rev-vdW-DF2 predicts that rock-salt TiN has a DOS near EF (about ±0.2 eV) of 0.421 states/eV per atom and an average Fermi velocity of 7.047 10⁵ m/s.
GGA-PBEsol predicts that NbW2Ge3Si3 (space group I4mm) has a DOS near EF (about ±0.2 eV) of 0.251 states/eV per atom.
SCAN predicts that K₂PdF₄ (space group I4/mmm) has a DOS near EF (about ±0.2 eV) of 0.239 states/eV per atom.
r²SCAN gives RuCuAl₂ (space group Cmme) (+2.4% axial strain in the [100] direction) a DOS near EF (about ±0.2 eV) of 0.493 states/eV per atom, a strain energy of 7.348 meV per atom and an axial stress under uniaxial loading (tensile positive) of 7.108 GPa.
TPSS predicts that PtGe (space group Pnma) (lattice parameters set to NiGe values) has a DOS near EF (about ±0.2 eV) of 0.200 states/eV per atom.
r2SCAN+rVV10 predicts that Sn3Si2C3 (space group P3m1) has a DOS near EF (about ±0.2 eV) of 0.179 states/eV per atom.
PW91 predicts that CrMoN₂ (space group P-3m1) has a DOS near EF (about ±0.2 eV) of 0.654 states/eV per atom and an average Fermi velocity of 4.515 10⁵ m/s.
vdW-DF-cx gives CuC₂N₂S₂ (space group P-1) a DOS near EF (about ±0.2 eV) of 0.298 states/eV per atom.
WC predicts that Hf2AlTiC4 (space group Pmmm) has a DOS near EF (about ±0.2 eV) of 0.320 states/eV per atom.
LAK predicts that TiVC₂ (space group R-3m) has a DOS near EF (about ±0.2 eV) of 0.412 states/eV per atom and an average Fermi velocity of 4.281 10⁵ m/s.
GGA-PBEsol gives TiPt₂Se₆ (space group P-3m1) a DOS near EF (about ±0.2 eV) of 0.272 states/eV per atom.
r²SCAN predicts that ordered Hf₁.₅Zr₁.₅C₂ (space group P3m1) (lattice parameters set to Hf₃Ti₃C₄ values) has a DOS near EF (about ±0.2 eV) of 0.180 states/eV per atom.
GGA-PBEsol predicts that Hf4TiN5 (space group I4/mmm) (+1% biaxial strain in the (001) plane, other dimensions held) has a DOS near EF (about ±0.2 eV) of 0.353 states/eV per atom, a strain energy of 4.810 meV per atom and a half-trace of the in-plane stress tensor (compression negative) of 6.982 GPa.
LDA gives TiSi (space group Cmmm) (-3% equibiaxial strain in (001)) a DOS near EF (about ±0.2 eV) of 0.506 states/eV per atom.
LDA gives ordered Hf₀.₅Ti₀.₅Se₂ (space group P-3m1) (uniaxial [11-20] strain of +3%, laterally clamped) a DOS near EF (about ±0.2 eV) of 0.212 states/eV per atom.
rev-vdW-DF2 gives GeSi₂C₃ (space group P3m1) a DOS near EF (about ±0.2 eV) of 0.238 states/eV per atom.
r²SCAN gives Nb₂AgCu₃ (space group P3m1) a DOS near EF (about ±0.2 eV) of 0.616 states/eV per atom.
GGA-PBEsol gives Ni₂Cu₃ (space group R-3m) (+2% axial strain in the [0001] direction) a DOS near EF (about ±0.2 eV) of 0.689 states/eV per atom, a spin polarization P close to the Fermi level of -9.91 %, a strain energy of 3.920 meV per atom and an axial stress under uniaxial loading (tensile positive) of 5.519 GPa.
TPSS gives CdInNH₂ (space group P-6m2) a DOS near EF (about ±0.2 eV) of 0.330 states/eV per atom.
r²SCAN predicts that AlTiGeN (space group P-6m2) (-3% equibiaxial strain in (0001)) (remark: doubtful: the k-mesh, or the interpolation on it, may be too coarse) has a DOS near EF (about ±0.2 eV) of 0.299 states/eV per atom.
GGA-PBE gives NiFe (space group Fmmm) a DOS near EF (about ±0.2 eV) of 0.835 states/eV per atom, a spin polarization P close to the Fermi level of -59.38 % and a largest local magnetic moment (spin contribution) of 2.666 μB. As measured, Fe0.5Ni0.5 (alloy, Fm-3m) has an ordered moment of 2.6 μB (for Fe, neutron diffraction and magnetometry).
LDA predicts that fcc Pd has a DOS near EF (about ±0.2 eV) of 2.124 states/eV per atom and an average Fermi velocity of 2.967 10⁵ m/s.
LAK predicts that Mg₆AuCu (space group P4/mmm) has a DOS near EF (about ±0.2 eV) of 0.316 states/eV per atom.
LDA predicts that Hf2W3N5 (space group P-6m2) has a DOS near EF (about ±0.2 eV) of 0.425 states/eV per atom.
GGA-PBE gives hcp V a DOS near EF (about ±0.2 eV) of 1.795 states/eV per atom.
LDA gives WNi₃GeSi₃ (space group Pm) a DOS near EF (about ±0.2 eV) of 0.412 states/eV per atom.
GGA-PBEsol predicts that AlRh₂ (space group I4/mmm) has a DOS near EF (about ±0.2 eV) of 1.187 states/eV per atom and an average Fermi velocity of 2.932 10⁵ m/s.
PW91 predicts that CuSnO₂ (space group P4mm) (uniaxial [100] strain of -3%, laterally clamped) has a DOS near EF (about ±0.2 eV) of 0.382 states/eV per atom and an average Fermi velocity of 3.733 10⁵ m/s.
GGA-PBEsol gives Mg2Pb (space group Fm-3m) (remark: doubtful) a DOS near EF (about ±0.2 eV) of 0.098 states/eV per atom.
GGA-PBEsol gives cubic perovskite BiFeO₃ a DOS near EF (about ±0.2 eV) of 0.515 states/eV per atom, a spin polarization P close to the Fermi level of -60.35 % and a largest local magnetic moment (spin contribution) of 2.478 μB. When BiFeO3 (R3c) is measured, the ordered moment is 3.8 μB (for Fe, approximate).
r²SCAN gives InGaAsBi (space group Cm) (remark: doubtful) a DOS near EF (about ±0.2 eV) of 0.038 states/eV per atom.
LDA predicts that ScFeGe (space group P-62m) has a DOS near EF (about ±0.2 eV) of 1.151 states/eV per atom, a spin polarization P close to the Fermi level of -52.89 % and a largest local magnetic moment (spin contribution) of 1.648 μB. Experimentally, it has an ordered moment of 0.53 μB (hexagonal Fe2P-type, single crystal, for Fe, 4 K, single-crystal neutron diffraction).